DFT results

D022 Pd3In, uniaxially strained by +1.5% along [100] by DFT (r2SCAN) => lattice constant c 7.457 Å, density 11.18 g/cm³, mean distance to the nearest neighbour 2.780 Å, shortest distance from Pd to its first shell of neighbours 2.778 Å, longest distance from Pd to its first shell of neighbours 2.940 Å, mean transverse strain -0.584 %; vs experimental value: unstrained Pd3In (I4/mmm): a = 4.1, c = 7.476 Å
TaPt6Ge in No. 123 by LAK (remark: doubtful: it includes the strain energy of another functional's geometry) => formation energy -0.42 eV/atom
Ti2SiAsTe2 in P-4m2 by rVV10 => density of states within about 0.2 eV of the Fermi level 0.370 states/eV per atom, shear modulus (Hill average) 30.62 GPa, Young's modulus (Hill average) 76.19 GPa, elastic constant C11 150.1 GPa, elastic constant C12 43.39 GPa, elastic constant C13 21.53 GPa
NbFe2 in Fd-3m, on the lattice of LuFe2 by DFT (PBEsol) => net magnetic moment 0.98 μB/atom
Hf3V2In3 in No. 71 by HSE03 => computed band gap 0.00 eV
CsHBr2 in I4/mcm by WC (remark: without LO-TO splitting) => highest zone-center phonon frequency 1148 cm-1
Sc8HfP6 in No. 148, P = 1.5 GPa by DFT (r2SCAN) => density of states within about 0.4 eV of the Fermi level 0.446 states/eV per atom, shear modulus (Hill average) 49.33 GPa, Young's modulus (Hill average) 122.9 GPa, elastic constant C11 157.5 GPa, elastic constant C12 59.65 GPa, elastic constant C13 53.35 GPa
MgSc3S in No. 63 by DFT (PBEsol) => computed band gap 0.00 eV
Au4CdHgBr8 in Amm2, on the lattice of Ag4CdHgBr8 by ωB97X => computed band gap 6.66 eV
Hf2IrSi2 in No. 12, P = 8 GPa by r2SCAN+rVV10 => computed band gap 0.00 eV
Pt2NiGe3 in No. 160 by hybrid DFT (HSE06) => volume 16.8 Å³/atom
ZnAl2GeO6 in No. 164 by r2SCAN+D3(BJ) => lattice constant a 2.964 Å, lattice constant c 13.74 Å, density 4.576 g/cm³, mean distance to the nearest neighbour 1.829 Å